Simulation summary

ZnAl$_2$GeN$_4$ in Pmn2$_1$ by HSE06 => calculated band-gap energy 4.40 eV
ScMg$_2$Zn in F$\bar{4}$3m by the RPA on formation and cohesion (on r2SCAN's orbitals) => ACFDT-RPA formation energy -0.11 eV atom⁻¹, cohesive energy in the random-phase approximation 2.06 eV atom⁻¹
Ag$_4$HfTe$_4$ in Pbam by r²SCAN => volume 27.3 Å³ per atom
ScAlCO in R-3m by r²SCAN => volume 11.6 Å³ per atom; vs observed: volume = 11.55 Å³/atom (293 K, diffraction)
Mg14AlBi in P-6m2 by r²SCAN => volume 22.5 Å³ per atom
antiperovskite Co3SnC in Pm-3m, (310) surface by r²SCAN => electron work function 4.56 eV
AgHg2AlSe4 in I-42m by the RPA on the bulk modulus (on r2SCAN's orbitals) => random phase approximation (RPA) bulk modulus B 56.8 GPa
Y2Ir in Pnma by r²SCAN => volume 24.5 Å³ per atom
TiGeO$_4$ in I4$_1$md by r²SCAN => magnetic moment 0.00 μ_B/atom
antifluorite lithium oxide by derived from HSE06 under pressure (with r2SCAN+rVV10's cells and pressures) => abs(∂E$_g$/∂ln V) (HSE06) 2.37 eV
Fe$_8$Co$_2$Ge in C2/m by r²SCAN => volume 11.8 Å³ per atom
NdNiC in P4$_2$/mmc by r²SCAN => volumetric mass density 7.23 g/cc, decomposition energy (negative if stable) -29 meV per atom, D(E$_F$) 0.33 per eV per atom
Ti$_2$Mn$_4$Al$_3$ in P$\bar{3}$m1 by r²SCAN => magnetic moment 0.00 μ_B/atom
AlSiCN in P3m1 by the RPA on the bulk modulus (on r2SCAN's orbitals) => random phase approximation (RPA) bulk modulus B 212.2 GPa
Zr$_3$AsTe$_3$ in P6$_3$/m by r²SCAN => volume 29.2 Å³ per atom
La$_3$Mn$_2$Sb$_3$O$_{14}$ in R$\bar{3}$m by HSE06 => calculated band-gap energy 2.57 eV
Sc$_5$GeS$_5$ in C2/m by r²SCAN => volumetric mass density 3.48 g/cc, decomposition energy (negative if stable) 6 meV per atom, E$_{coh}$ per atom 5.50 eV atom⁻¹, D(E$_F$) 0.21 per eV per atom
Fe$_8$Co$_2$Ga (201) surface in C2/m by r²SCAN => electron work function 4.11 eV
Ba$_3$ZnO$_4$ in Pnma by HSE06 => calculated band-gap energy 4.35 eV
CuBSeS in I212121, (012) surface by r²SCAN => E$_{surf}$ 0.40 J/m^2
ThPb in Fm-3m by r²SCAN => calculated band-gap energy 0.00 eV
Li$_2$MgSiS$_4$ in Pmn2$_1$ by PBE0 => calculated minimum direct band gap 5.22 eV, volumetric mass density 2.01 g/cc, decomposition energy (negative if stable) -5 meV per atom
anti-Ruddlesden-Popper Ca$_4$Sb$_2$O by r2SCAN+rVV10 => calculated minimum direct band gap 1.51 eV
Ti15VO24 in P1 by r2SCAN+U => volumetric mass density 4.44 g/cc, decomposition energy (negative if stable) 9 meV per atom